PbHfO4 in I41md, tetragonal; r2SCAN+rVV10; average volume per atom 13.2 Å3/atom
PdZn3N in Pm-3m, on the lattice of PdCu3N; DFT-r2SCAN; average distance from each atom to its closest neighbor 2.081 Å; average of the 2 shortest interatomic distances from the Zn site 1.922 Å
β-FeB in Pnma; OFR2; average DOS within approximately ±0.2 eV of the Fermi level 0.817 states/eV per atom; spin polarisation of the electronic states near the Fermi level -40.87 %; maximum local spin moment 1.509 μ_B; vs lab value: ordered moment = 1.1 μB (for Fe, 4 K, magnetisation)
hP12-WB2 in P63/mmc; DFT-HSE06 (remark: without LO-TO splitting); highest-frequency Γ mode without LO–TO splitting 925 cm^-1
Cd3SbBr3 in Pm, monoclinic; DFT-PBEsol; conduction-band effective mass 0.14 m₀
Ru2WNbTa2 in Cmmm, orthorhombic, -1.5% uniaxial strain along [001]; DFT-r2SCAN; a-axis lattice constant 4.490 Å; b 13.61 Å; unit-cell parameter c 3.139 Å; density ρ 14.56 g cm⁻³; average distance from each atom to its closest neighbor 2.735 Å; shortest Ru–neighbor distance in the first coordination shell 2.734 Å
Ti2AlRh in P4/mmm; N12; lowest q = 0 optical phonon frequency ν_opt (minus sign if imaginary) 132.8 cm^-1
Nb5Mo in Cmmm, -3.6% uniaxial strain along [010], other dimensions held; DFT-PBEsol; lowest q = 0 optical phonon frequency ν_opt (minus sign if imaginary) 127.9 cm^-1
Mo6V in R-3m, rhombohedral; DFT-HSE06; computed bandgap energy 0.00 eV
Al2Ga2AsP3 in P3m1, trigonal; DFT-PBEsol; formation enthalpy -0.46 eV atom⁻¹
MoW4Ta in Cmm2, orthorhombic; MACE-MPA-0 (machine-learned potential); formation enthalpy -0.04 eV atom⁻¹
PtRbCsC2 in P3m1, trigonal; PET-OMat-S (machine-learned potential); average volume per atom 28.6 Å3/atom
BaSrPtGe in R3m; OFR2; average DOS within approximately ±0.2 eV of the Fermi level 0.668 states/eV per atom; ⟨vF⟩ 2.943 10⁵ m/s
PtRh2Zn in I4/mmm, tetragonal; PBEsol+DMFT; largest screened d-shell local moment in the paramagnetic phase 0.111 μ_B; largest instantaneous d-shell magnetic moment 1.225 μ_B; quasiparticle mass enhancement 1.157
TiMoN in P4/nmm; vdW-DF3-opt2; average volume per atom 11.7 Å3/atom
Al2SiO5 in Cmcm; DFT-r2SCAN; a-axis lattice constant 3.530 Å; b 9.182 Å; unit-cell parameter c 9.083 Å; density ρ 3.656 g cm⁻³; average distance from each atom to its closest neighbor 1.774 Å; mean separation ⟨d⟩ between silicon and its 6 closest neighbors 1.799 Å; vs lab value: Al2SiO5 (β): density = 3.25 g/cm³